Computed values

LDA predicts that an ultrathin sheet of Sb2Se2Te has a lowest optical phonon at the zone centre (negative if imaginary) of 50.53 cm⁻¹. GGA-PBEsol gives matlockite-type CaFBr (remark: without LO-TO splitting) a top optical phonon of 346 cm-1. HSE06@PBE predicts that K5AgTe3 (P-62m) has a calculated band gap of 1.89 eV. GGA-PBEsol predicts that Sc3YIn2Ga3Sb9 (P31m) has an energy of formation of -0.31 eV/atom. PBE0 predicts that GaInP2 (P3m1) has a calculated band gap of 2.31 eV. Experiment gives Ga0.5In0.5P (alloy, F-43m) a band gap of 1.9 eV (298 K, direct, random alloy (disordered Ga/In)). CHGNet 0.3.0+D3(BJ) (machine-learned potential) gives KLaSn2O6 (P4/mmm) (-2% uniaxial strain along [001]) a volume of 13.5 Å³/atom. SevenNet-l3i5 (machine-learned potential) predicts that rocksalt indium monoantimonide (Fm-3m) (+1.5% equibiaxial strain in (001), other strain components zero) (remark: without LO-TO splitting) has a top optical phonon of 46 cm-1. As measured, unstrained InSb (F-43m) has a highest zone-centre phonon of 179.5 cm⁻¹ (300 K, THz-TDS and far-FTIR reflectivity). GGA-PBEsol gives Y2GeSiO7 (C2/m) (C2/m order with 100% unlike pairs) (remark: doubtful) a hole mass (harmonic mean over directions) of 2.831 m_e. PET-OMat-S (machine-learned potential) gives aluminum orthotantalate (P-4m2) (under 3 GPa) a volume of 10.0 Å³/atom. In the lab, AlTaO4 (C2/m) at ambient pressure shows a volume of 11.73 Å³/atom (diffraction). GGA-PBEsol predicts that Sc2In2AlN5 (Cm) has a lattice constant a of 10.41 Å, a lattice constant b of 3.169 Å, a lattice constant c of 7.764 Å, a density of 6.187 g/cm³, a mean distance to the nearest neighbour of 2.171 Å and a β of the conventional cell of 119.2 °. LDA gives HfZr3O8 (R-3m) (remark: doubtful: it includes the strain energy of another functional's geometry) an energy of formation of -4.04 eV/atom. PET-OMat-S+D3(BJ) (machine-learned potential) predicts that rock-salt BaO (Fm-3m) has a shear modulus (Hill average) of 38.69 GPa, a Young's modulus (Hill average) of 99.84 GPa, an elastic constant C11 of 140.3 GPa, an elastic constant C12 of 48.89 GPa, an elastic constant C44 of 34.60 GPa and a Poisson's ratio (Hill average) of 0.290. When it is measured, the shear modulus is 35.4 GPa, the C11 is 126.1 GPa (experimental value quoted from Madelung's handbook), the C12 is 48.1 GPa (single crystal, 293 K, ultrasonic), the C44 is 33.7 GPa (experimental value quoted from Madelung's handbook) and the Poisson's ratio is 0.297 (isotropic average of measured elastic constants).